DFT results

InGaO3 (Cm), +3% (100) biaxial strain | HSE06@PBE | computed minimum vertical band gap: 2.433 eV; vs measured: unstrained InGaO3 (β-Ga2O3 type, C2/m): band gap 3.3 eV (approximate)
Sc2Ge2O5 (P-3m1) | rev-vdW-DF2 | electron effective mass m*: 0.63 mₑ
o-HfO2 (Pca2_1) | GGA-PBE | computed band gap: 4.44 eV; vs measured: HfO2 (phase not stated): band gap 5.68 eV (approximate value)
PNbO4 (Cmmm) | GGA-PBE (remark: doubtful: it includes the strain energy of another functional's geometry) | enthalpy of formation: -1.92 eV per atom
monoclinic Li2ZrO3 (C2/c) | DFT-LDA (remark: doubtful) | harmonic average of the effective mass of holes over crystal directions: 1.311 mₑ
Hg6PAs (P-6m2) | DFT-LDA | density of electronic states g(E) within roughly 0.2 eV on either side of the Fermi level: 0.337 states/eV per atom
L12 PtNi3 | WC | computed band gap: 0.00 eV
MnFeNi6 (P4/mmm) | GGA-PBE | volume per atom: 11.3 Å³/atom
Pb3Sn2Se2Te3 (I4mm) | HSE | computed minimum vertical band gap: 0.462 eV
InVO4 (I4_1/a) | MS2 | computed minimum vertical band gap: 2.058 eV
Zn2Cd3Sn3O8 (P4mm), pressurized to 3 GPa | vdW-DF-cx | volume per atom: 13.8 Å³/atom
InVSe4 (Pmn2_1), +0.8% (001) biaxial strain | PBE+D3(BJ) | first-shell V bond distance (max.): 2.542 Å | strain along the (001) plane normal: -0.755 %
RbLaSn2O6 (P4/mmm), +1.5% biaxial strain in (100), no Poisson relaxation | HSE06@PBE | computed band gap: 2.57 eV
In2GeSiO7 (Cm), under uniaxial strain of -1% in the [100] direction | GGA-PBEsol | strain energy per atom: 0.454 meV per atom | applied uniaxial stress (σ > 0 for tension): -0.990 GPa
LuAg2GaO4 (P-1), C2/m order | PBEsol0 | computed band gap: 3.07 eV
cubic VO | RPBE (remark: not the ground state; doubtful) | enthalpy of formation: -1.37 eV per atom; vs measured: formation enthalpy -432 kJ/mol (face-centred cubic, NaCl type, 298 K)
RuCoRh (I4mm) | PET-OMat-S (machine-learned potential) | volume per atom: 12.9 Å³/atom
AgC12 (P6/mmm) | rev-vdW-DF2 | density of electronic states g(E) within roughly 0.4 eV on either side of the Fermi level: 0.078 states/eV per atom
SnGeS2Se2 (Pm) | DFT-LDA (remark: without LO-TO splitting) | highest Γ-point phonon frequency: 333 cm-1
GeSi2O6 (C2), +3% biaxial strain in the (001) plane, other dimensions held | GGA-PBEsol | strain energy per atom: 4.475 meV per atom | average in-plane normal stress (+ tensile, − compressive): 2.158 GPa
Ga4Cl7 (R-3m) | r²SCAN | enthalpy of formation: -1.06 eV per atom
Ti5Ga4 (P63/mcm), -0.8% biaxial strain in the (0001) plane | r²SCAN | a-axis lattice constant: 7.760 Å | c-axis length: 5.421 Å | density: 6.088 g/cm3 | average nearest-neighbour interatomic distance: 2.629 Å | smallest first-neighbour distance of gallium: 2.600 Å | first-shell Ga bond distance (max.): 2.802 Å; vs measured: unstrained Ti5Ga4 (Ti5Ga4 type, P63/mcm): a = 7.861, c = 5.452 Å
Sr3Zr2SnO9 (P4/mmm), pressurized to 4 GPa | r²SCAN | harmonic average of the effective mass of holes over crystal directions: 1.325 mₑ
B2 TiRu (Pm-3m), at 4.5 GPa | GGA-PBE | density of electronic states g(E) within roughly 0.2 eV on either side of the Fermi level: 0.271 states/eV per atom | Fermi-surface average of v_F: 6.506 10⁵ m/s | unscreened plasma energy averaged over polarisation directions: 4.861 eV | (ρλ)_avg over directions: 14.93 10⁻¹⁶ Ω m²
HfTiO4 (I-4m2) | GGA-PBE | a-axis lattice constant: 3.919 Å | c-axis length: 10.16 Å | density: 6.179 g/cm3 | average nearest-neighbour interatomic distance: 1.998 Å | smallest first-neighbour distance of hafnium: 2.036 Å | first-shell Hf bond distance (max.): 2.161 Å; vs measured: HfTiO4 (Pbcn): density 7.21 g/cm³
MoPtSi (F-43m) | GGA-PBEsol | enthalpy of formation: 0.06 eV per atom
Nb3Ti2Ge3 (P63/mcm) | GGA-PBE (remark: doubtful: it includes the strain energy of another functional's geometry) | enthalpy of formation: -0.53 eV per atom
MoSeTe (P-6m2) | rev-vdW-DF2 | computed band gap: 0.56 eV
A7 Sb, under uniaxial strain of -1% in the [11-20] direction | GGA-PBE | softest optical mode frequency at q = 0 (negative if unstable): 108.2 cm-1
kesterite Cu2ZnSnS4 | GGA-PBE | volume per atom: 20.5 Å³/atom; vs measured: volume 20.02 Å³/atom (293 K, diffraction)
infinite-layer CaFeO2 (P4/mmm) | revPBE | net magnetic moment μ: 0.73 μB/atom
GeSiN2O (P2_1) | GGA-PBE | a-axis lattice constant: 5.409 Å | unit-cell parameter b: 5.026 Å | c-axis length: 5.428 Å | density: 3.645 g/cm3 | average nearest-neighbour interatomic distance: 1.707 Å | angle between the a and c axes of the conventional cell: 116.7 degrees